* Zn2SeS in P-4m2: r²SCAN r2SCAN-calculated ε_inf 5.91
* zinc silicate-III in Pnma: Meep, on r²SCAN with the gap of HSE06 zone efficiency of a planar lens at 532 nm 12.8 %
* trigonal HgZrS2 in P-3m1: rev-vdW-DF2 formation energy -1.20 eV atom⁻¹
* hexagonal Ca3Gd2Bi3 in P63/mcm: r²SCAN formation energy -0.93 eV atom⁻¹
* monoclinic Si(SO4)2 in C2/c: r²SCAN r2SCAN-calculated ε_inf 2.35
* PbSe2 in P63mc: optB86b-vdW magnetization M 0.00 Bohr magnetons per atom
* RbCu5S3 in Pmma: HSE06 calculated VBM–CBM gap 1.12 eV
* stannite CuZn2GaS4, (001) slab: r²SCAN+rVV10 surface energy 0.92 J/m^2
* Y3ThAs4 in Cmmm: Ziman's formula (on r²SCAN's electron-phonon coupling, with PBEsol's spin-orbit correction) d ln ρe-ph/dT at room temperature (r2SCAN, SOC-corrected where applicable) 0.365 % per K
* AgHg2AlTe4 in I-42m: r²SCAN density ρ 6.59 g/cm3, E_hull (compound itself excluded from the hull) 2 meV/atom, E_coh 2.37 eV atom⁻¹
* MgInGaTe4 in I-4: Boltzmann equation in r²SCAN off-diagonal share of the lattice thermal conductivity at room temperature from r2SCAN Boltzmann transport 1.00 %, ratio of largest to smallest principal lattice thermal conductivity at room temperature from the phonon Boltzmann equation at the r²SCAN level 1.11, r2SCAN BTE phonon thermal conductivity κph in the direction of poorest heat conduction at room temperature 3.53 W/(m·K), r2SCAN average phonon linewidth-to-frequency ratio at room temperature 1.0 %, average lattice thermal conductivity at room temperature (r2SCAN) 3.65 W/(m·K)
* cubic La2Sn2O7 (lanthanum stannate) in Fd-3m, temperature: 300, grain: 20, mass of: La, mass: 175.0: Boltzmann equation in PET-MAD, on a structure that the potential relaxed and DFT didn't, with La's mass set to 175 orientationally averaged lattice thermal conductivity κ_lat with boundary scattering in 20 nm grains and one element's mass modified (ML potential, BTE, T = 300 K) 2.35 W/(m·K)
* tetragonal MgAs2 in I4122, (101) slab: r²SCAN surface energy 0.74 J/m^2
* tetragonal Pr2Ti2O5S2 in I4/mmm: HSE06, on the structure from r²SCANh, of the electrons alone, at long wavelengths refractive index n (HSE06) 2.376, Δn (HSE06) 0.011
* Cs2Ti4O9 in C2/m: HSE06 calculated lowest direct bandgap 4.85 eV
* tetragonal ordered In0.5Al0.5Se in I4/mcm: HSE06 calculated lowest direct bandgap 0.43 eV, density ρ 4.76 g/cm3, E_hull (compound itself excluded from the hull) 37 meV/atom
* tetragonal GdPdSi3 in I4mm, (100) slab: r²SCAN+rVV10 work function φ 4.11 eV
* orthorhombic Fe5Al6 in Immm: r²SCAN+DMFT at 600 K with a fixed double counting sensitivity of the electrical resistivity to a factor-of-ten decrease in the assumed scattering rate 13 %, thermoelectric power factor S²σ of the paramagnetic phase at 600 K from DMFT 1.0 μW/(cm K²), paramagnetic-state electron thermal conductivity at 600 K from dynamical mean-field theory 10.5 W/(m·K)
* monoclinic Li2RuO3 (lithium ruthenate) in C2/m, (021) slab: r²SCAN work function φ 3.82 eV
* CaMgSi in Pnma: r²SCAN mean atomic volume 22.8 Å³ per atom [measured: volume 22.93 Å³/atom (296 K, diffraction)]
* trigonal Tl4As2O7 in P-3m1, (20-21) slab: r²SCAN+rVV10 surface energy 0.42 J/m^2
* hexagonal perovskite Ba5Ta4O15: DD-RSH-CAM with spin-orbit coupling calculated VBM–CBM gap 5.55 eV [measured: band gap 4.5 eV (powder, diffuse reflectance)]
* tetragonal LuCuAsO in P4/nmm: r²SCAN formation energy -1.84 eV atom⁻¹
* LiSrMgSiN3 in C2/m: Boltzmann equation in r²SCAN off-diagonal share of the lattice thermal conductivity at room temperature from r2SCAN Boltzmann transport 5.98 %, ratio of largest to smallest principal lattice thermal conductivity at room temperature from the phonon Boltzmann equation at the r²SCAN level 1.33, r2SCAN BTE phonon thermal conductivity κph in the direction of poorest heat conduction at room temperature 6.26 W/(m·K), r2SCAN average phonon linewidth-to-frequency ratio at room temperature 1.6 %, average lattice thermal conductivity at room temperature (r2SCAN) 7.2 W/(m·K)
* Al5As3Se3 in Cm: HSE06 calculated lowest direct bandgap 1.91 eV, calculated band gap including spin-orbit coupling 1.81 eV, density ρ 3.74 g/cm3, E_hull (compound itself excluded from the hull) 24 meV/atom
* tetragonal BaSiP2 in I-42d: r²SCAN magnetization M 0.00 Bohr magnetons per atom
* Na2MgSnS4 in I-4: r²SCAN mean atomic volume 25.6 Å³ per atom
* SrTa2O6 in C2/c: r²SCAN+rVV10 density ρ 7.91 g/cm3, E_hull (compound itself excluded from the hull) 93 meV/atom, E_coh 7.22 eV atom⁻¹
* tetragonal YZnAsO in P4/nmm: r²SCAN density ρ 5.91 g/cm3, E_hull (compound itself excluded from the hull) -24 meV/atom, E_coh 4.85 eV atom⁻¹
* Sr3Pt3Zn in Cmcm: r²SCAN, with independent particles film extinction coefficient at 248 nm 1.94, film n at 248 nm 1.46
* tetragonal EuIr4In2Ge4 in I-42m: HSE06 calculated VBM–CBM gap 0.34 eV [measured: band gap 0.26 eV (optical)]
* aragonite-type lead carbonate: HSE06 calculated lowest direct bandgap 4.90 eV, density ρ 6.45 g/cm3, E_hull (compound itself excluded from the hull) -76 meV/atom [measured: band gap 4.4 eV, density 6.6 g/cm³ (cerussite, average for mineral)]